First-principles data

- CsCuC2 in P4/mmm: r2SCAN mean atomic volume 28.2 Å³ per atom
- orthorhombic Nb4Mo3Ni in Pmmm: HSE06 (remark: without LO-TO splitting) highest optical phonon frequency at Γ 265 cm-1
- orthorhombic ordered Ga0.5Al0.5P0.5Sb0.5 in Pmm2, biaxial ε∥ = +2%, (010) plane: PET-MAD-S 1.6 (machine-learned potential) mean atomic volume 25.2 Å³ per atom
- tetragonal Ca2TeF2 in I4/mmm: HLE17 average electron effective mass 1.61 mₑ
- tetragonal FeS in P4/nmm, under uniaxial strain of -2% in the [100] direction: r²SCAN+D3(BJ) mean atomic volume 15.7 Å³ per atom [experimental value: unstrained FeS (P4/nmm): volume = 16.98 Å³/atom (diffraction)]
- Ca3LaFe4C4 in I4mm: SevenNet-0 (machine-learned potential) lowest optical phonon frequency at Γ (imaginary shown as negative) 63.57 cm-1
- tetragonal Ta4CoSi in I422: HSE06 mean atomic volume 15.6 Å³ per atom
- Zr4CuPdAs6 in I-42m: HISS density of states within about 0.4 eV of the Fermi energy 0.280 states/eV per atom
- rhombohedral In2Al5Sb7 in R3m, lattice parameters set to In2Ga5Sb7 values: PBEsol lowest optical phonon frequency at Γ (imaginary shown as negative) 24.05 cm-1
- ZrTi2B2 in I4/mmm: HSE06 (remark: doubtful: it includes the strain energy of another functional's geometry) enthalpy of formation -0.50 eV per atom
- monoclinic ordered Cs1.5K0.5AuAs0.5P0.5 in Pm, biaxial ε∥ = -1%, (001) plane: PBEsol mean atomic volume 32.7 Å³ per atom
- orthorhombic Ba2MgBi2 in Cmc21: r2SCAN lattice parameter a 5.013 Å, b 18.75 Å, length of lattice vector c 8.641 Å, density 5.863 g/cc, mean nearest-neighbour (NN) spacing 3.201 Å, average bond length from Mg to its 4 closest atoms 3.049 Å
- monoclinic PtSBr2 in P21/m, biaxial ε∥ = -1%, (100) plane: HISS calculated bandgap energy 2.53 eV
- rhombohedral SrRuCdH6 in R3m: r2SCAN mean atomic volume 11.1 Å³ per atom
- SrMgAu2In2 in P-3m1: r2SCAN lattice parameter a 4.714 Å, length of lattice vector c 7.571 Å, density 8.381 g/cc, mean nearest-neighbour (NN) spacing 2.918 Å
- stishovite (SiO2) in P42/mnm: PBEsol lowest optical phonon frequency at Γ (imaginary shown as negative) 216.4 cm-1, orientation-averaged phonon thermal conductivity at 300 K 81.50 W/m·K, lattice contribution to the thermal conductivity normal to the c axis at 300 K 62.84 W/m·K, κL,c(300 K) 118.8 W/m·K, orientation-averaged phonon thermal conductivity at 300 K for isotopically pure material 83.27 W/m·K [experimental value: thermal conductivity = 80 W/(m K) (single crystal, 295 K, time-domain thermoreflectance)]
- ZrZn2Si in P4/mmm: vdW-DF2 mean atomic volume 17.7 Å³ per atom
- orthorhombic InAl2N3 in Imm2, (010) plane strained biaxially by +1%, remaining dimensions unchanged: PBEsol energy relative to the unstrained structure 2.852 meV per atom, average in-plane normal stress (+ tensile, − compressive) 4.079 GPa
- rhombohedral CsAg2YCl6 in R-3: r²SCAN+SOC (remark: doubtful) orientationally averaged effective hole mass (harmonic average) 3.619 mₑ
- cubic HfRuRhGa in F-43m: PET-OMat-S (machine-learned potential) vL (polycrystal) 5.105 km/s, polycrystalline transverse sound velocity 2.784 km/s, ΘD (elastic) 371.3 K
- monoclinic Ca3Tl3SeS2Cl3 in Cm, under uniaxial strain of -1% in the [100] direction: rVV10 (remark: without LO-TO splitting) highest optical phonon frequency at Γ 245 cm-1
- monoclinic FeCo2Ni5 in P2/m: EAM (force field) polycrystalline transverse sound velocity 2.862 km/s, ΘD (elastic) 428.3 K
- cubic W3Ir in Pm-3n: r2SCAN density 19.88 g/cc, mean nearest-neighbour (NN) spacing 2.569 Å, lattice parameter a 4.990 Å, average W-site bond length (14 nearest neighbors) 2.899 Å
- tetragonal ordered MgSn0.5Si0.5N2 in I-42m, pressurized to 2 GPa: r2SCAN static relative permittivity 8.8
- rhombohedral ordered In0.6Al0.4Sb0.6As0.4 in R3m, pressurized to 1.5 GPa: r²SCAN+SOC mean atomic volume 29.3 Å³ per atom
- Na2Sn2O5 in C2/m: BEEF-vdW (remark: doubtful: it includes the strain energy of another functional's geometry) enthalpy of formation -1.54 eV per atom
- orthorhombic Hf2Ta2CN in Cmmm: r2SCAN density of states within about 0.2 eV of the Fermi energy 0.402 states/eV per atom, intraband plasma frequency ωp (isotropic average) 4.400 eV, product of resistivity and electron mean free path, averaged over directions 13.77 10⁻¹⁶ Ω m²
- hexagonal ScIr3B2 in P6/mmm: HSE03 mean atomic volume 12.7 Å³ per atom
- cubic ordered Mg0.25Cd0.75S in P-43m: HSE06 calculated bandgap energy 2.66 eV
- hexagonal KGdPo2 in P63/mmc: PBEsol mean atomic volume 37.5 Å³ per atom
- triclinic Na2BeGeSeS3 in P1: PBEsol highest zone-center phonon frequency of the computed cell 554.4 cm-1, formation energy referenced to the I-4 phases of Na2BeGeSe4 and Na2BeGeS4 1.06 meV per atom, orientationally averaged effective hole mass (harmonic average) 0.585 mₑ
- cubic MnRh2Sb in Fm-3m, lattice parameters set to MnCo2Sb values: HSE06 net magnetic moment μ 1.41 μB per atom